Computed values

Within HISS, paramelaconite (Cu4O3) (biaxially strained by -0.8% in the (110) plane) is found to have a max. atomic spin moment ms of 0.754 μ_B. As measured, Cu4O3 (I41/amd) has an ordered moment of 0.46 μB (for Cu, on Cu²⁺, the only magnetic site, by neutron diffraction, on a natural single crystal).
TlVS2O8 [C2/m] was studied in hybrid DFT (HSE06), where its max. atomic spin moment ms equals 1.866 μ_B.
Within DFT (PBEsol), tetragonal Na3MoO4 [I-42m] is found to have a max. atomic spin moment ms of 0.597 μ_B.
Within DFT-LDA, cubic caesium hexafluorocobaltate(IV) (Cs2CoF6) [Fm-3m] is found to have a max. atomic spin moment ms of 3.089 μ_B.
Within rMS-RPBEl, rhombohedral NiZrO3 [R-3] is found to have a max. atomic spin moment ms of 1.658 μ_B.
Within DFT-LDA, rhombohedral BaOsF6 [R-3m] is found to have a max. atomic spin moment ms of 1.537 μ_B.
Within DFT (PBEsol), rhombohedral CoRhCl6 [R-3] (at a pressure of 6 GPa) is found to have a max. atomic spin moment ms of 0.000 μ_B.
Within hybrid DFT (HSE06), K2UF6 [P-62m] is found to have a max. atomic spin moment ms of 1.699 μ_B.